crystal	symmetry	theory	V/N [Å^3/atom]	expt.
KIrIO₆	P312, #149	r²SCAN	16	-
RbTl₄F₅	I4/m, #87	r²SCAN	22	-
Tl₂LaNpSe₄	P2/m, #10	r2SCAN+rVV10	31	-
Zr₂Ni₄GaAl	P3̄m1, #164	r²SCAN	14	-
Li2(NH3)8Te2	P-1	r2SCAN+rVV10	10	volume 10.34 Å³/atom (123 K, diffraction)
silver zinc phosphate	P2₁, #4	r²SCAN	13	AgZnPO4 (P21/c): volume 14.08 Å³/atom (296 K, diffraction)
Ba2Pd2Ga	R-3m	r2SCAN+rVV10	32	-
FrPu₂Cl₆	C2/m, #12	r2SCAN+rVV10	38	-
KTlSnF6	P-31c	r²SCAN	19	-
YInSe₃	R3m, #160	r2SCAN+rVV10	29	-
Y3Zr3Rh9Si2	P-62m	r²SCAN	17	-
Hf₂TiC₂	C2/m, #12	r²SCAN	14	-
Nb12MoSn3	Pmmm	r²SCAN	18	-
V₂MnPd₈	C2/m, #12	r²SCAN	15	-
K₂HgSe₂	C2/m, #12	r2SCAN+rVV10	36	-
Cr₂AsSe	P6̄m2, #187	r²SCAN	18	-
CoCrV₄O₁₂	P1, #1	r2SCAN+U	13	-
CoNi₂GeH	P4/mmm, #123	r²SCAN	9	-
NaMn(AsO₄)(CO₃)	P2₁, #4	r2SCAN+U	14	-
Tl₄SrCl₆	R3̄c, #167	r2SCAN+rVV10	31	-
ScMgIrPt	F-43m	r²SCAN	16	-
barium calcium fluoroborate	Cm, #8	r²SCAN	15	-
Rb₂Pt₃USe₆	Fmmm, #69	r2SCAN+rVV10	27	volume 27.03 Å³/atom (100 K, diffraction)
Sr₂MgTaO₆	Fm3̄m, #225	r²SCAN	13	-
Eu₂Y₃S₆	C2/m, #12	r²SCAN	25	-
VCu₅Al₂	P4/mmm, #123	r²SCAN	13	-
L12 PdAu₃	Pm3̄m, #221	r²SCAN	17	-
Fr₄InSbCl₁₂	P4/mmm, #123	r2SCAN+rVV10	32	-
KCu3O2(AsO4)2	C2/m	r²SCAN	13	-
Y₆C₃SeS₂	C2/m, #12	r²SCAN	19	-
La₆CS₅	C2/m, #12	r²SCAN	25	-
La8Ga2Ti2O19	Pm	r²SCAN	16	-